Calculated properties

Formula; Space group; Case; Theory; Remark; Result; experiment
LiYAuIn; F-43m; -; DFT (r2SCAN); -; formation enthalpy -0.74 eV per atom; -
intermetallic Hf2VAu; P4/mmm; -; PET-OMat-S (machine-learned potential); -; softest optical mode frequency at q = 0 (negative if unstable) 87.62 1/cm; -
yttrium scandium indium nitride YSc2InN4; P4mm; (001) plane strained biaxially by +0.75%; DFT (r2SCAN); -; "lattice parameter a 3.319 Å; c lattice constant 9.277 Å; density ρ 5.682 g cm⁻³; ⟨dNN⟩ 2.239 Å; distance from indium to the closest atom in its first coordination shell 2.288 Å; distance from In to its farthest first-shell neighbor 2.530 Å"; -
LaH2Br; R-3m; P = 6 GPa; HSE06+D3; -; theoretical smallest direct gap 3.652 eV; -
Na4SiCN4; C2/m; -; hybrid DFT (HSE06); -; theoretical smallest direct gap 2.341 eV; -
MgCdHg3S5; R3m; -; SevenNet-l3i5+D3(BJ) (machine-learned potential); -; softest optical mode frequency at q = 0 (negative if unstable) 18.71 1/cm; -
TaMnRh2; P4/mmm; -; hybrid DFT (HSE06); doubtful: it relaxed to a cell whose proportions differ from the given one's by over 8%; "density of states N(E) averaged over approximately EF ± 0.2 eV 0.358 states/eV per atom; spin polarisation near the Fermi level -71.42 %; Voigt–Reuss–Hill shear modulus 95.11 GPa; VRH Young's modulus 249.2 GPa; elastic stiffness constant C11 310.2 GPa; elastic stiffness constant C12 142.4 GPa"; -
intermetallic Ti2RuPtGa2; P-6m2; -; hybrid DFT (HSE06); -; theoretical VBM–CBM gap 0.00 eV; -
lanthanum aluminum tantalum oxide LaAlTa2O8; P2/m; -; MACE-MPA-0 (machine-learned potential); -; incompressibility 170 GPa; -
Pt2MgGa; P4/mmm; -; DFT (PBEsol); -; "density of states N(E) averaged over approximately EF ± 0.2 eV 0.272 states/eV per atom; ⟨vF⟩ 7.887 10⁵ m/s; Voigt–Reuss–Hill shear modulus 58.46 GPa; VRH Young's modulus 156.2 GPa; elastic stiffness constant C11 236.3 GPa; elastic stiffness constant C12 91.41 GPa"; -
intermetallic VMoPt4; Pmmm; -; HISS; -; volume per atom 14.4 Å³ per atom; -
Mg2BN2Br; C2/c; P = 8 GPa; DFT (PBEsol); -; theoretical smallest direct gap 3.840 eV; -
magnesium mercury zinc sulfide MgHgZnS3; Pmm2; -; DFT (r2SCAN); -; volume per atom 22.6 Å³ per atom; -
ordered Ta0.5Nb1.5Se; P4mm; (001) plane strained biaxially by -1.5%; HSE12s+SOC; -; theoretical VBM–CBM gap 0.00 eV; -
ordered MgSe0.5Te0.5; R3m; (0001) plane strained biaxially by -2.4%; HSE12; -; volume per atom 28.7 Å³ per atom; -
CsPb2F5; I4/mmm; +1.6% uniaxial strain along [100]; PET-MAD-S 1.6+D3(BJ) (machine-learned potential); -; volume per atom 19.2 Å³ per atom; -
LiNbO3-type magnesium titanate; -; (10-10) plane strained biaxially by +1%; rigid-ion Morse (force field); -; volume per atom 10.4 Å³ per atom; unstrained MgTiO3 (R-3): volume 10.26 Å³/atom (diffraction)
Li2SiTeO6; R3; -; hybrid DFT (HSE06); -; "theoretical smallest direct gap 5.771 eV; harmonic mean of the directional hole effective masses 2.871 m_0"; -
intermetallic BaHfBi2; R-3m; (0001) plane strained biaxially by +1%; hybrid DFT (HSE06); -; volume per atom 34.4 Å³ per atom; -
intermetallic Mg2Co3Ga; R-3m; -; hybrid DFT (HSE06); doubtful; volume per atom 15.1 Å³ per atom; -
osmium boride Os2B3; P63/mmc; -; hybrid DFT (HSE06); -; theoretical VBM–CBM gap 0.00 eV; -
lanthanum gold germanide La2AuGe; Amm2; -; PET-OMat-S (machine-learned potential); -; "Voigt–Reuss–Hill shear modulus 22.01 GPa; VRH Young's modulus 58.83 GPa; polycrystalline Poisson's ratio ν (Hill average) 0.336; longitudinal sound velocity vl (polycrystalline) 3.315 km s⁻¹; transverse sound velocity vt of the polycrystalline aggregate 1.646 km s⁻¹; Debye temperature from elastic wave velocities 181.2 K"; -
calcium cadmium oxide CaCdO2; P3121; -; SCAN+rVV10; -; average electron effective mass 0.38 m_0; -
ordered Mo0.375W0.625; I-4m2; -; DFT (PBEsol); -; incompressibility 308 GPa; -